At the GFN1-xTB (tight binding) level, zinc-blende GeSi shows a calculated smallest direct gap of 1.858 eV. At the DFT-PBEsol level, 2H delafossite CuInO2 (+2% strain applied along the [0001] axis) shows a lowest optical phonon at the zone centre (negative if imaginary) of 40.84 cm⁻¹. According to DFT-PBEsol, Cd6S5Se (#164) (remark: doubtful) has a density of states within about 0.4 eV of the Fermi level of 0.096 states/eV per atom. According to PET-OMat-S (machine-learned potential), NbO8V3 (#10) has a bulk modulus of 188 GPa. According to GLLB-SC, BrCl3Zn2 (#156) has a hole mass (harmonic mean over directions) of 0.863 m_e. According to PET-OMAD-S (machine-learned potential), CdHgS8Zn6 (#156) (remark: without LO-TO splitting) has a highest zone-center phonon frequency of 341 cm⁻¹. Experiment gives AuLa (Cmcm) a = 3.95, b = 11.2, c = 4.78 Å (on the paper's own axes). At the DFT (r2SCAN) level, AuLa (#63) shows a lattice constant a of 3.984 Å, a lattice constant b of 11.53 Å, a lattice constant c of 4.818 Å, a density of 10.08 g/cm³, a mean distance to the nearest neighbour of 3.158 Å and a shortest distance from Au to its first shell of neighbours of 3.143 Å. According to HSE03, AlNbO4 (P-4m2) (on the lattice of ScNbO4) has a calculated smallest direct gap of 2.764 eV. At the rigid-ion Morse (force field) level, ZrSiO4 (F-43m) shows a highest zone-centre vibration of the computed cell of 1073 cm⁻¹. Experimentally, unstrained BeO (wurtzite, P63mc) has an electronic permittivity of 2.95. At the DFT-PBEsol level, wurtzite BeO (#186) (+1% strain applied along the [11-20] axis) shows a lowest optical phonon at the zone centre (negative if imaginary) of 322.8 cm⁻¹ and a mean electronic relative permittivity of 3.125. According to DFT-PBE, LiSc (#221) has a density of states within about 0.2 eV of the Fermi level of 1.426 states/eV per atom and a mean Fermi velocity of 2.476 10⁵ m/s. At the DFT-PBEsol level, Cd4MgO5 (#8) (at 5 gigapascals) shows a lattice constant a of 11.46 Å, a lattice constant b of 3.421 Å, a lattice constant c of 8.496 Å, a density of 6.335 g/cm³, a mean distance to the nearest neighbour of 2.070 Å and a shortest distance from Mg to its first shell of neighbours of 1.940 Å. Measurements on GaSe (hexagonal, P63/mmc) find an electron mass of 0.5 m_e (in the basal plane). At the PBE+D3(BJ) level, 3R-GaSe shows a mean electron effective mass of 0.11 electron masses. According to DFT-PBEsol, MgO3Zn2 (#146) (at 15 gigapascals) (remark: without LO-TO splitting) has a highest zone-center phonon frequency of 652 cm⁻¹. According to SevenNet-l3i5 (machine-learned potential), Cd3Co3Mg2O8 (#6) (remark: not the ground state) has a volume of 14.0 Å³ per atom. According to r2SCAN+D3(BJ), CuGaO2 (I4mm) (at 8 GPa) (remark: doubtful: the average over energy may be far from the value at the Fermi level itself, and can even change the other way) has a density of states within about 0.2 eV of the Fermi level of 0.318 states/eV per atom.